{"compound": "As2O5", "space_group": "Fdd2", "system": "+2.4% biaxial strain in the (100) plane", "method": "HSE06@PBE", "calculated band gap [eV]": 3.96}
{"compound": "ordered Sn₀.₅Si₀.₅O₂", "space_group": "Cmmm", "system": "constrained to the TiSiO₄ lattice", "method": "PBEsol", "calculated band gap [eV]": 3.08}
{"compound": "InGaAl2Se6", "space_group": "R3", "system": "-1% uniaxial strain along [11-20]", "method": "r²SCAN+D3(BJ)", "calculated band gap [eV]": 0.79}
{"compound": "Sc2InAlN4", "space_group": "P4/mmm", "method": "PBEsol0", "calculated band gap [eV]": 2.62}
{"compound": "CaPb₃Se₂S₂", "space_group": "P4/mmm", "method": "HSEsol", "calculated band gap [eV]": 0.44}
{"compound": "anatase-type zirconium oxide", "space_group": "I4₁/amd", "method": "PBE", "calculated band gap [eV]": 3.97, "expt.": "ZrO2 (P21/c): band gap 5.5 eV"}
{"compound": "HfSTe", "space_group": "R3m", "method": "HSE06+D3(BJ)-ATM", "calculated band gap [eV]": 0.72}
{"compound": "ordered Sn₀.₅Ge₀.₂₅Si₀.₂₅O₂", "space_group": "Pmmm", "system": "-1% (100) biaxial strain", "method": "rSCAN", "calculated band gap [eV]": 2.14}
{"compound": "Ge4SSe3", "space_group": "P21", "system": "+1.2% uniaxial strain along [010]", "method": "HSE06@PBE", "calculated band gap [eV]": 1.33, "expt.": "GeS0.25Se0.75 (alloy, Pnma): band gap 1.27 eV (nanostructure, diffuse reflectance)"}
{"compound": "In₆WO₁₂", "space_group": "R-3", "system": "-1% [1-100] uniaxial strain", "method": "HSE06@PBE", "calculated band gap [eV]": 3.60}
{"compound": "HfO2", "space_group": "C2/m", "method": "PBE", "calculated band gap [eV]": 4.87, "expt.": "HfO2 (phase not stated): band gap 6.0 eV"}
{"compound": "SbSc₂BN₄", "space_group": "Cm", "system": "under 5 GPa", "method": "optB88-vdW", "calculated band gap [eV]": 1.28}
{"compound": "wurtzite Si₀.₅Ge₀.₅", "space_group": "P6₃mc", "system": "-1.2% [11-20] uniaxial strain", "method": "PBE0", "calculated band gap [eV]": 1.54, "expt.": "Si0.5Ge0.5 (alloy, amorphous): optical gap 1.43 eV (film, hydrogenated a-Si,Ge:H, about 50 at.% Ge, magnetron sputtered, Tauc plot)"}
{"compound": "PbSnTe₂", "space_group": "R-3m", "method": "PBEsol", "calculated band gap [eV]": 0.22}
{"compound": "cubic lead zirconium oxide", "method": "revPBE", "calculated band gap [eV]": 2.49}
{"compound": "ZrTa5C6", "space_group": "P-3m1", "method": "revPBE", "calculated band gap [eV]": 0.00}
{"compound": "hexagonal lanthanum(III) oxide", "system": "under biaxial strain of +1.5% in the (10-10) plane, other dimensions fixed", "method": "PBEsol", "calculated band gap [eV]": 3.75, "expt.": "unstrained La2O3 (P-3m1): band gap 5.5 eV (optical edge)"}
{"compound": "NbW₃C₄", "space_group": "Imm2", "method": "PBEsol", "calculated band gap [eV]": 0.00}
{"compound": "alpha-gallia", "space_group": "R-3c", "system": "ε = +2% along [0001], all other strain components zero", "method": "PBEsol", "calculated band gap [eV]": 2.47, "expt.": "unstrained Ga2O3 (α, corundum, R-3c): band gap 5.1 eV"}
{"compound": "GaInO₃", "space_group": "R3m", "method": "RPBE", "remark": "doubtful: it relaxed to a cell whose proportions differ from the given one's by over 8%", "calculated band gap [eV]": 0.25, "expt.": "GaInO3 (β-Ga2O3 type, C2/m): band gap 3.3 eV (approximate)"}
{"compound": "Pt₂Al₃", "space_group": "P-3m1", "system": "under 4 GPa", "method": "PBEsol", "calculated band gap [eV]": 0.00}
{"compound": "Mn (manganese metal)", "space_group": "Fm-3m", "system": "under 4 GPa", "method": "LDA", "remark": "doubtful", "calculated band gap [eV]": 0.00, "expt.": "Mn (P4132) at ambient pressure: band gap 0 eV (a metal, no gap)"}
{"compound": "Ga₃NO₃", "space_group": "P6₃/m", "method": "HSE06@PBE", "calculated band gap [eV]": 1.44}
{"compound": "WTaGe₂Si₂", "space_group": "P4/mmm", "method": "WC", "calculated band gap [eV]": 0.00}